First-principles data

Formula  Symmetry  Case  Theory  Remark  Theoretical E$_g$^dir [eV]  measured
GeTi$_2$O$_6$  C2, #5  -  DFT-PBE  -  3.772  -
CsCl-type rubidium iodide  Pm$\bar{3}$m, #221  -  DFT-r2SCAN  -  4.390  RbI (rocksalt, Fm-3m): band gap 6.1 eV
SbBN$_2$  R3, #146  -  SCAN  -  2.997  -
Al3PAs2  P3m1  -  DFT-HSE06  -  2.861  -
SnGeS$_2$Se$_2$  Pm, #6  -  PBE+D3(BJ)  -  0.378  -
MgCl2  P42/mnm  -1% biaxial strain in the (001) plane  PBE+D3  -  4.202  unstrained MgCl2 (R-3m): band gap 9.2 eV
InAl$_2$N$_3$  Cc, #9  +1.5% biaxial strain in the (010) plane  DFT (LDA)  -  1.980  -
ordered Sn$_{0.5}$Ge$_{0.5}$Te  Cm, #8  +2.25% biaxial strain in the (001) plane, other dimensions held  PBE0  -  1.224  -
Lu2Ge2O5  P-3m1  -  HSE06@PBE  -  1.852  -
orthorhombic WSnO$_4$  -  +2% biaxial strain in the (100) plane  HSE06@PBE  -  2.030  unstrained WSnO4 (β, P213): optical gap 2.91 eV (powder, microcubes)
PtPdSe$_4$  P2$_1$/c, #14  +0.8% uniaxial strain along [001]  DFT-PBEsol  doubtful: the gap is so narrow that the bands may be crossed or inverted  0.372  -
wurtzite gallium arsenide  P6$_3$mc, #186  -  DFT-r2SCAN  -  0.936  GaAs (zincblende, F-43m): band gap 1.42 eV (297 K, earlier measurement quoted from literature)
K5Cl4I  R-3m  -  LAK  -  3.977  -
ordered Ge$_{0.5}$Si$_{0.5}$O$_2$  C222$_1$, #20  -  HSE06@PBE  -  6.318  -
Ag2TaNbO6  R3  +2% biaxial strain in the (0001) plane  HSE06@PBE  -  3.780  -
ScLuO$_3$  P3m1, #156  -  PW91  -  3.995  -
wurtzite cadmium sulfide  -  -2.4% biaxial strain in the (0001) plane, other dimensions held  HSE06@PBE  -  2.064  unstrained CdS (greenockite, P63mc): band gap 2.4 eV
CsRbSc$_2$Se$_4$  C2/m, #12  -1.5% uniaxial strain along [001]  PBE0  -  3.059  -
beta-NaS  P63/mmc  -  optB88-vdW  -  1.103  -
lithium orthoantimonate  I4/mmm, #139  +2.4% biaxial strain in the (001) plane  HSEsol  -  3.673  -
Hg$_2$PbS$_2$Se  I$\bar{4}$m2, #119  -  rSCAN  -  0.786  -
GeBiSbS$_4$  -  freestanding sheet, +0.5% biaxial strain in its plane  HSE06@PBE  -  1.340  -
MgCd$_2$ZnO$_4$  P3m1, #156  -  DFT-r2SCAN  -  0.468  -
SiGeN2F2  Cmmm  at 6 GPa  HSE06@PBE  -  2.965  -
Y$_3$Si$_6$N$_{11}$  P4bm, #100  -  HSE06@PBE  -  4.499  -
Pb8SSe7  Amm2  +2% uniaxial strain along [100]  r²SCAN+rVV10  -  0.584  -
CsRbSr$_2$Cl$_6$  Amm2, #38  -0.5% biaxial strain in the (001) plane  DFT-PBE  -  5.231  -
YIn$_3$N$_4$  R$\bar{3}$m, #166  on the lattice of YSc3N4  DFT (LDA)  -  1.346  -
SnGe$_3$Se$_3$Te  Pm, #6  +1.5% uniaxial strain along [010], other dimensions held  HSE06@PBE  -  1.055  -
cadmium chloride  -  freestanding sheet  GLLB-SC  -  6.539  -
TaNbO$_5$  P2/m, #10  -1% biaxial strain in the (100) plane  DFT-PBE  -  2.817  -
BaAlSiH  P3m1, #156  +3% biaxial strain in the (10-10) plane  HSE06@PBE  -  1.523  -